Computed values

Q: What does PET-MAD-S 1.6 (machine-learned potential) give for Cd substituting for In (4-fold site) in Pd3In7 in Im-3m (1 in 28)?
A: The ΔE_sub is 0.19 eV.

Q: What does DFT-PBEsol give for BiInNi₂O₆ in No. 146?
A: The mean density of states in a window of roughly ±0.4 eV centred on EF is 0.453 states/eV per atom.

Q: What does DFT (r2SCAN) give for In₄GaTe₄Se in No. 44?
A: The lattice constant a is 4.311 Å, the lattice parameter b is 6.094 Å and the c is 21.63 Å.

Q: What does DFT-PBEsol give for a Ni_Fe center in MnFeGa in No. 107 (20% Ni doping)?
A: The lattice constant a is 2.590 Å, the c is 10.16 Å, the average distance from the impurity site to the 12 nearest atoms is 2.503 Å and the volume change per atom is 0.731 %.

Task: estimate the SOGGA result for the Sr₂La₂O₅ (001) surface in No. 64 (13.6 Å thick) (remark: doubtful: it includes the strain energy of another functional's geometry).
Answer: surface energy σ 1.34 J/m^2

Task: estimate the r2SCAN+rVV10 result for the SrCaAg (100) surface in No. 107 (9.5 Å thick).
Answer: mean density of states in a window of roughly ±0.2 eV centred on EF 0.810 states/eV per atom

Task: estimate the DFT (LDA) result for Mn4AlC2As in P-6m2.
Answer: total magnetic moment per atom 0.85 μB/atom

Task: estimate the DFT (r2SCAN) result for a neutral Ti vacancy (site 2 of 3) in HfTi3VN5 in Cm (30-atom cell).
Answer: spin polarization near EF -2.20 % and highest spin magnetic moment among all atomic sites 1.523 μ_B

Q: What does PBEsol+DMFT give for the Hf₂V₂C₃ (001) surface in No. 12 (14.9 Å thick)?
A: The maximum long-time d-shell magnetic moment in the paramagnetic phase is 0.473 μ_B, the instantaneous d-shell moment (maximum over sites) is 1.840 μ_B and the mass enhancement factor is 1.245.

Task: estimate the DFT (LDA) result for a neutral H vacancy in a sheet of VSe2H (48-atom cell, from the pure elements) (remark: doubtful: it includes the strain energy of another functional's geometry).
Answer: defect formation energy 0.52 eV

Q: What does DFT (r2SCAN) give for Al₃GaPSb₃ in No. 6 (remark: doubtful: the gap is so narrow that the bands may be crossed or inverted)?
A: The calculated E_gap is 0.14 eV.

Q: What does hybrid DFT (HSE06) give for Ge₃Si₆C in No. 160?
A: The mean density of states in a window of roughly ±0.2 eV centred on EF is 0.031 states/eV per atom.

Task: estimate the DFT-PBEsol result for a neutral Ag-on-Cu antisite in Ag4Cu in I4/mmm (25-atom cell).
Answer: mean density of states in a window of roughly ±0.4 eV centred on EF 0.252 states/eV per atom

Task: estimate the DFT-PBEsol result for NbRhNi in Amm2.
Answer: mean density of states in a window of roughly ±0.4 eV centred on EF 0.719 states/eV per atom, arithmetic mean of the Voigt and Reuss shear moduli 75.42 GPa, Young's modulus (Voigt–Reuss–Hill average) 204.6 GPa and VRH Poisson's ratio 0.356

Q: What does DFT (LDA) give for the B₅PAs₃Sb (112̄0) surface in No. 160 (3.4 Å thick)?
A: The EA is 4.29 eV.

Task: estimate the DFT-PBEsol result for FePt₃ in No. 139.
Answer: atomic volume 14.3 Å³ per atom
When FePt3 (Pm-3m) is measured, the volume is 14.42 Å³/atom (diffraction).

Q: What does DFT (r2SCAN) give for the Zr₂FeSi₂ (010) surface in No. 12 (7.7 Å thick)?
A: The WF is 4.08 eV.

Task: estimate the DFT (r2SCAN) result for Sc₄IrPd₃ in No. 123.
Answer: lattice constant a 3.220 Å and c 13.52 Å

Q: What does PBE0@PBE give for CsRbSnBr₆ in No. 216?
A: The calculated E_gap is 3.05 eV.

Task: estimate the HSEsol result for the V₂W₇ (101̄0) surface in No. 164 (15.2 Å thick).
Answer: WF 4.28 eV

Task: estimate the DFT (LDA) result for a thin film exposing the (110) face of WIr (≈8-Å-thick layer).
Answer: mean density of states in a window of roughly ±0.2 eV centred on EF 0.873 states/eV per atom

Task: estimate the DFT (LDA) result for a neutral V_S center in a sheet of HfSn₂S₂Se₄ (supercell size: 27 atoms) (remark: doubtful).
Answer: EA 5.52 eV

Task: estimate the DFT (r2SCAN) result for a neutral As interstitial in Ga4Al4P5As3 in Pmm2 (32-atom cell) (remark: doubtful: the cell, or its vacuum, may be too small for this result).
Answer: max. displacement of host atoms 1.303 Å

Task: estimate the hybrid DFT (HSE06) result for a neutral V_Ge center (site 3 of 3) in SrGe₂O₅ in No. 2 (48-atom host supercell, chemical potentials taken from the elemental phases) (remark: doubtful: it includes the strain energy of another functional's geometry).
Answer: defect formation energy 9.17 eV

Q: What does DFT (LDA) give for a neutral Ir_Pt center (site 2 of 3) in IrPt₃Ge₄ in No. 6 (32-atom host supercell, chemical potentials taken from the elemental phases) (remark: doubtful: it includes the strain energy of another functional's geometry)?
A: The defect formation energy is 0.28 eV.

Q: What does vdW-DF2 give for a freestanding sheet of PbZnSe₂ in No. 186 (1-layer slab) (remark: doubtful: it includes the strain energy of another functional's geometry)?
A: The E_f is -0.38 eV/atom.

Task: estimate the DFT (LDA) result for the Rb₂TiF₅ (010) surface in No. 71 (6.3 Å thick).
Answer: total magnetic moment per atom 0.12 μB/atom

Task: estimate the hybrid DFT (HSE06) result for Ti₆TlSnC₂ in No. 225.
Answer: E_f -0.60 eV/atom

Task: estimate the PBEsol+DMFT result for the FePt₂ (001) surface in No. 141 (11.5 Å thick).
Answer: calculated E_gap 0.00 eV

Task: estimate the PET-OMat-S (machine-learned potential) result for the Au₂CuZn₄ (0001) surface in No. 166 (20.4 Å thick).
Answer: surface energy σ 0.70 J/m^2

Q: What does DFT-PBEsol give for the Y₅PdIn₄ (101) surface in No. 123 (13.8 Å thick)?
A: The WF is 3.66 eV.

Q: What does DFT (r2SCAN) give for Na2PbMnCl6 in R3?
A: The highest spin magnetic moment among all atomic sites is 4.569 μ_B.